DFT results

Q: What does PBEsol give for double perovskite Ba2MgWO6?
A: The volume per atom is 13.1 A^3/atom.
In the lab, it shows a volume of 13.32 Å³/atom (diffraction).

Q: What does PBEsol give for intermetallic NiAgIr6 (P4/mmm, tetragonal)?
A: The D(E) averaged from about 0.2 eV below to about 0.2 eV above EF is 1.529 states/eV per atom, the spin polarization P close to the Fermi level is -13.63 %, the modulus of rigidity (Hill average) is 133.6 GPa, the Hill-averaged Young's modulus is 351.3 GPa, the elastic constant C11 is 449.5 GPa and the elastic constant C12 is 251.3 GPa.